Simulation summary

Formula; Symmetry; System; Functional; Result; observed
HfZr2N3; Cm; -; PET-OMAD-S (machine-learned potential); energy of formation -1.93 eV/atom; -
antifluorite Li2Te; Fm-3m; -; revPBE+D3; calculated smallest direct gap 3.455 eV; -
KMnO2; I-4; at the lattice parameters of KCoO2; PBE; largest spin moment on one atom 3.030 μB; -
Ni2PAs; C2/m; at 8 GPa; PBEsol; "longest distance from Ni to its first shell of neighbours 2.541 Å; change in volume -4.234 %"; -
Ga4SbAs2P; P-42m; -; PBE; "lattice constant a 5.818 Å; lattice constant c 5.796 Å; density 4.921 g/cm³; mean distance to the nearest neighbour 2.478 Å"; -
C (carbon); -; 2D sheet, +2.25% in-plane uniaxial strain perpendicular to the shortest lattice vector, other dimensions fixed; r2SCAN; "energy relative to the unstrained cell 13.94 meV/atom; uniaxial stress, positive in tension 7.865 N/m"; -
rock-salt potassium iodide; -; -; GW (G0W0@PBE); calculated band gap 6.16 eV; band gap = 6.2 eV (rocksalt)
TaNbRu5Co; Immm; [100] axis strained uniaxially by -1.5%; PBE; "longest distance from Ta to its first shell of neighbours 2.731 Å; mean transverse strain 0.448 %"; -